{"compound": "AgAuHg₂S₂", "space_group": "P1̄", "method": "MACE-MPA-0 (machine-learned potential)", "volume [Å3/atom]": 26}
{"compound": "WRhPt(100) surface", "space_group": "I4mm", "system": "5.5 Å thin film", "method": "MS-PBEl", "WF [eV]": 4.5}
{"compound": "W₄C₃(112̄0) surface", "space_group": "R3̄m", "system": "7.5 Å thin film", "method": "HSE06 hybrid DFT", "remark": "doubtful: it includes the strain energy of another functional's geometry", "surface energy σ [J m-2]": 2.6}
{"compound": "Ti2MoPd", "space_group": "P4/mmm", "system": "Cr substituting for Mo, 1 in 8", "method": "DFT (PBEsol)", "average DOS within approximately ±0.4 eV of the Fermi level [states/eV per atom]": 0.757}
{"compound": "Sc5ZrP6", "space_group": "C2/m", "system": "(010) surface, 11.1 Å film", "method": "HSE06 hybrid DFT", "WF [eV]": 3.8}
{"compound": "ZnV₂O₆", "space_group": "Amm2", "system": "neutral Vac_O defect (2-fold site), cell size N_atoms = 36", "experimental value": "undoped ZnV2O6 (C2/m): band gap = 2.09 eV (powder, diffuse reflectance)", "method": "HSE06 hybrid DFT", "calculated maximum bandgap in the neighbourhood of the Fermi energy [eV]": 1.639, "calculated energy separation between the highest filled and lowest empty states [eV]": 0.534, "net spin magnetic moment per cell [μB]": 2, "largest single-site spin moment (m_max) [μB]": 0.940}
{"compound": "CoPt₃(112̄0) surface", "space_group": "R3̄m", "system": "5.4 Å thin film", "method": "HSE12s", "magnetic moment per atom [Bohr magnetons per atom]": 1.0}
{"compound": "Pt₅Ni₄(110) surface", "space_group": "I4/mmm", "system": "5.7 Å thin film", "method": "DFT (PBEsol)", "magnetic moment per atom [Bohr magnetons per atom]": 0.5}
{"compound": "FeAgCuO₄", "space_group": "Imma", "system": "neutral V_Cu defect, cell size N_atoms = 28", "method": "DFT (PBEsol)", "average DOS within approximately ±0.4 eV of the Fermi level [states/eV per atom]": 0.541, "spin polarization P close to the Fermi level [%]": -23.33, "net spin magnetic moment per cell [μB]": 10.46, "largest single-site spin moment (m_max) [μB]": 1.957}
{"compound": "Ga3BN3P", "space_group": "P3m1", "system": "(11-20) surface, 4.8 Å film", "method": "MACE-MPA-0 (machine-learned potential)", "surface energy σ [J m-2]": 1.1}
{"compound": "2H-VS2", "space_group": "P63/mmc", "system": "sheet, 1 layer", "method": "r2SCAN+rVV10", "ionization energy [eV]": 6.3}
{"compound": "Zr₂MoCu", "system": "(110) thin film, ~7 Å thick, outermost Cu replaced by Zn", "method": "DFT (PBEsol)", "average DOS within approximately ±0.2 eV of the Fermi level [states/eV per atom]": 0.987}
{"compound": "Ir₂MnTe₆", "system": "(010) thin film, approximately 8 Å thick, indexed in the ordered unit cell, with Nb on the outermost Ir sites", "method": "DFT (PBEsol)", "magnetic moment per atom [Bohr magnetons per atom]": 0.4}
{"compound": "TiCrIrZn", "space_group": "F-43m", "system": "(110) surface, 6.4 Å film", "method": "r2SCAN meta-GGA", "remark": "doubtful", "average DOS within approximately ±0.2 eV of the Fermi level [states/eV per atom]": 0.574, "spin polarization P close to the Fermi level [%]": -2.45, "largest single-site spin moment (m_max) [μB]": 3.670}
{"compound": "GaAl₄PAs₄(010) surface", "space_group": "Imm2", "system": "10.0 Å thin film", "method": "DFT (PBEsol)", "surface energy σ [J m-2]": 0.8}
{"compound": "ZrCo₄Ge₆(001) surface", "space_group": "I4̄2m", "system": "12.8 Å thin film", "method": "PET-OMat-S (machine-learned potential)", "surface energy σ [J m-2]": 1.2}
{"compound": "K2BeO2", "space_group": "P21/c", "system": "(010) surface, 11.5 Å film", "method": "r2SCAN meta-GGA", "surface energy σ [J m-2]": 0.5}
{"compound": "Nb₂FeGa₃(101̄0) surface", "space_group": "P6₃/mmc", "system": "8.7 Å thin film", "method": "SOGGA", "average DOS within approximately ±0.2 eV of the Fermi level [states/eV per atom]": 0.686}
{"compound": "ScHfZnIn", "space_group": "P4mm", "system": "(110) surface, 4.5 Å film", "method": "optB88-vdW", "calculated band-gap energy [eV]": 0.0}
{"compound": "Pb4Si4Ge3C5", "space_group": "Imm2", "method": "r2SCAN meta-GGA", "D_calc [g/cm3]": 6.752, "average nearest-neighbor distance [Å]": 2.015, "cell length a [Å]": 7.282, "cell parameter along the b axis [Å]": 7.685, "unit-cell edge length c [Å]": 10.71, "average distance d_avg from Ge to the 4 nearest atoms [Å]": 2.358}
{"compound": "scheelite ScVO₄", "system": "Lu_V defect, substituted fraction x = 1/8", "method": "r2SCAN meta-GGA", "cell length a [Å]": 4.918, "unit-cell edge length c [Å]": 10.58, "mean distance between the dopant and its 4 nearest neighbours [Å]": 2.079, "volumetric strain based on volume per atom [%]": 2.382}
{"compound": "ZnAl₂GeN₄", "space_group": "I4̄2m", "system": "Bi_Ge defect, substituted fraction x = 1/5", "method": "DFT-LDA", "net spin magnetic moment per cell [μB]": 0.925, "largest single-site spin moment (m_max) [μB]": 0.135}
{"compound": "TiTaC", "space_group": "R3m", "system": "Sn_Ta defect (site 1 of 2), substituted fraction x = 1/8", "method": "r2SCAN meta-GGA", "cell length a [Å]": 6.120, "unit-cell edge length c [Å]": 15.14, "mean distance between the dopant and its 3 nearest neighbours [Å]": 2.527, "volumetric strain based on volume per atom [%]": 1.304}
{"compound": "Ti₄NbGe₃", "space_group": "I4/mcm", "method": "HSE06 hybrid DFT", "remark": "doubtful: it includes the strain energy of another functional's geometry", "formation energy [eV/atom]": -0.7}
{"compound": "Zr6NbAu", "space_group": "C2/m", "system": "Ga substituting for Au, 1 in 4", "method": "BEEF-vdW", "remark": "doubtful: it includes the strain energy of another functional's geometry", "substitution energy [eV]": -0.3}
{"compound": "Cu₃AgCd₂Si₂Te₈", "space_group": "C2", "method": "HLE16", "average electron effective mass [mₑ]": 0.15}
{"compound": "CaCuBi(100) surface", "space_group": "P4/nmm", "system": "11.3 Å thin film", "method": "TM", "WF [eV]": 3.2}
{"compound": "SnPt₂SSe₅", "space_group": "P3m1", "system": "Te_S defect, substituted fraction x = 1/4", "method": "r2SCAN+D3(BJ)-ATM", "substitution energy [eV]": 0.0}
{"compound": "Hg₂Zn₄STe₅", "space_group": "P1", "system": "Al_Zn defect (site 4 of 4), substituted fraction x = 1/12", "method": "HSE06 hybrid DFT", "substitution energy [eV]": 0.7}
{"compound": "MoRuIr6Co4", "space_group": "P-1", "method": "vdW-DF-cx", "remark": "doubtful: it includes the strain energy of another functional's geometry", "ΔH_mix relative to RuIr₃Co₂ (C2/m) and MoIr₃Co₂ (C2/m) [meV/atom]": -15.93}
{"compound": "ordered Co₃Al₃.₅Ga₀.₅", "space_group": "Pm", "method": "N12", "remark": "doubtful: it includes the strain energy of another functional's geometry", "ΔH_mix relative to Co₃Ga₄ (R3̄m) and Co₃Al₄ (R3̄m) [meV/atom]": -2.426}
{"compound": "LaAgZn₂(110) surface", "space_group": "Fm3̄m", "system": "12.1 Å thin film", "method": "SevenNet-l3i5 (machine-learned potential)", "surface energy σ [J m-2]": 0.5}